Calculated properties

r2SCAN gives MgPdPtSn (F-43m) a cell volume per atom of 16.7 Å³ per atom.
Experiment gives S (Fddd) a volume of 25.52 Å³/atom (diffraction). r²SCAN+rVV10 predicts that α-S has a cell volume per atom of 25.1 Å³ per atom.
r2SCAN predicts that Zr3TiZn2 (P4/mmm) has a cell volume per atom of 19.2 Å³ per atom.
r2SCAN predicts that Cr2Ni13 (P-1) has a cell volume per atom of 10.8 Å³ per atom.
r2SCAN predicts that Sr3Cu2Al9 (Immm) has a cell volume per atom of 20.8 Å³ per atom.
r2SCAN gives Ca5Ag4Sn (P4/mmm) a cell volume per atom of 25.6 Å³ per atom.
r2SCAN predicts that Li2HgRhF8 (Cmmm) has a cell volume per atom of 12.4 Å³ per atom.
r2SCAN gives Cr4P3 (C2/m) a cell volume per atom of 13.8 Å³ per atom.